DFT results

PBE gives Nb2O5 (Pbam) a volume of 18 Å³/atom. When Nb2O5 (C2/c) is measured, the volume is 11.91 Å³/atom (diffraction).
PBEsol gives MnCoGe (P6_3/mmc) a density of states within about 0.2 eV of the Fermi level of 0.795 states/eV per atom, a spin polarisation near the Fermi level of -11.33 % and a largest spin moment on one atom of 2.494 μB. As measured, it has an ordered moment of 2.4 μB (hexagonal Ni2In-type, for Mn, NMR).
PBEsol predicts that manganese nickel nitride (P4/mmm) (uniaxially strained by +0.5% along [110]) (remark: doubtful) has a mean transverse strain of -0.172 %.
PET-OMAD-S (machine-learned potential) predicts that CsCl-type caesium auride has a volume of 36 Å³/atom. Experimentally, it has a volume of 38.60 Å³/atom (293 K, diffraction).
SevenNet-0 (machine-learned potential) predicts that MnZn3 (Pm-3m) (remark: not the ground state) has a volume of 14 Å³/atom. Measurements on it find a volume of 14.38 Å³/atom (diffraction).
PBE gives nickel a net magnetic moment of 0.6 μB/atom. In experiments on Ni (Fm-3m), the saturation moment per atom is 0.61 μB (fcc, 298 K).
PBE gives SnSiO4 (Fmmm) (P = 6 GPa) a volume of 22 Å³/atom.
CHGNet 0.3.0 (machine-learned potential) predicts that NbWO5 (Amm2) has a volume of 14 Å³/atom.